| formula | space group | measured | functional | result |
|---|---|---|---|---|
| Pb2Ti3O8 | No. 12 | - | r2SCAN meta-GGA | ion-clamped dielectric constant (r²SCAN) 5.59 |
| Zr4NbN4 | I4/m | - | r2SCAN meta-GGA | calculated band-gap energy 0.00 eV |
| Fe5Co6Al | No. 71 | - | r2SCAN meta-GGA | modulus of elasticity in shear 122 GPa; Young modulus 304 GPa |
| ZrTa2C3 | Immm | - | r2SCAN, from the optical spectrum | Drude plasma frequency 6.79 eV |
| chalcopyrite ZnGeP2 | I-42d | smallest direct gap = 2.34 eV (chalcopyrite, 298 K, at Gamma) | HSE06 hybrid DFT | calculated direct band gap 2.04 eV |
| MgBeTe2 | No. 122 | - | HSE06 hybrid DFT | phonon thermal conductivity along a at 300 K from the BTE with HSE06 force constants 17.03 W m⁻¹ K⁻¹; lattice thermal conductivity along the b axis at 300 K from the Boltzmann transport equation with HSE06 17.03 W m⁻¹ K⁻¹; lattice part of the thermal conductivity parallel to c at 300 K (Boltzmann transport theory, HSE06 hybrid DFT) 14.85 W m⁻¹ K⁻¹; HSE06 BTE mean free path Λ50 at 50% thermal conductivity accumulation at 300 K 101.9 nm; orientation-averaged phonon thermal conductivity at 300 K excluding phonon-isotope scattering (BTE with the HSE06 hybrid functional) 18.69 W m⁻¹ K⁻¹; HSE06-BTE ratio of four-phonon to total scattering for heat-conducting modes at T = 300 K 13.4 % |
| defect chalcopyrite CdIn2Te4 | I-4 | thermal conductivity = 1.2 W/(m K) (300 K) | r2SCAN+rVV10 | r2SCAN phonon thermal conductivity in the a direction at 300 K from Boltzmann transport theory 2.59 W m⁻¹ K⁻¹; phonon thermal conductivity along b at 300 K from r²SCAN Boltzmann transport calculations 2.59 W m⁻¹ K⁻¹; c-axis lattice thermal conductivity at 300 K from the Boltzmann transport equation with r2SCAN 2.83 W m⁻¹ K⁻¹; thermal-conductivity-weighted median phonon mean free path at 300 K from r2SCAN BTE calculations 54.8 nm; direction-averaged phonon thermal conductivity of the isotopically pure crystal at 300 K from the Boltzmann transport equation with r2SCAN 2.70 W m⁻¹ K⁻¹; fractional four-phonon contribution to the inverse lifetime of heat-carrying phonons at 300 K from Boltzmann transport theory at the r2SCAN level 13.1 % |
| MgSb2Se4 | No. 36 | - | r2SCAN+rVV10 | mean atomic volume 26.9 Å³/atom |